Calculated properties

We ran DFT-r2SCAN on 2H-SiC (P63mc) (+0.8% uniaxial strain along [1-100]) and found that its average volume per atom is 10.4 Å3/atom. As measured, unstrained SiC (P63mc) has a volume of 10.34 Å³/atom (diffraction). When Ag2ZnCl4 (I-42m, No. 121) is calculated with DFT-PBEsol, the average volume per atom is 26.5 Å3/atom. We ran PET-OMAD-S (machine-learned potential) on Al2Ga2SnSb2Te (C2, No. 5) and found that its average volume per atom is 29.2 Å3/atom. When ReFeB2 (Amm2) is calculated with MS-B86bl, the average volume per atom is 9.1 Å3/atom. We ran GFN1-xTB (tight binding) on ordered AlP0.6As0.4 (R3m, No. 160) ((0001) biaxial strain, ε = -1.2%) and found that its average volume per atom is 21.1 Å3/atom. We ran DFT (LDA) on ordered AgBSe0.5Te1.5 (C2, No. 5) ((001) biaxial strain, ε = +3%) and found that its average volume per atom is 22.0 Å3/atom. We ran MS1 on MoAl5 (R-3c, No. 167) and found that its average volume per atom is 15.3 Å3/atom. In experiments on it, the volume is 15.47 Å³/atom (diffraction). We ran DFT-HSE06 on YScPd2 (Fm-3m, No. 225) and found that its average volume per atom is 19.8 Å3/atom. When Sr4Cd3AgIn4 (Pm, No. 6) is calculated with DFT-r2SCAN, the average volume per atom is 28.8 Å3/atom. When MgCdSSe (P3m1) is calculated with DFT-r2SCAN, the average volume per atom is 25.7 Å3/atom. We ran DFT-PBEsol on CaAl2O4 (Cmcm) and found that its average volume per atom is 9.5 Å3/atom. Measurements on CaAl2O4 (P21/c) find a volume of 12.76 Å³/atom (diffraction). We ran DFT (LDA) on Mo3C2 (R-3c, No. 167) and found that its average volume per atom is 11.4 Å3/atom. When LaPtC2 (Amm2, No. 38) is calculated with DFT-r2SCAN, the average volume per atom is 15.6 Å3/atom. We ran DFT (LDA) on Sr2SCl2 (R-3m, No. 166) and found that its average volume per atom is 27.0 Å3/atom. We ran SevenNet-l3i5 (machine-learned potential) on ordered Mg0.4Cd0.6S (R-3m, No. 166) and found that its average volume per atom is 19.8 Å3/atom. When Rh (rhodium metal) (P63/mmc, No. 194) ((0001) biaxial strain, ε = +2%) is calculated with DFT-r2SCAN, the average volume per atom is 14.1 Å3/atom. In the lab, unstrained Rh (Fm-3m) shows a volume of 13.75 Å³/atom (diffraction).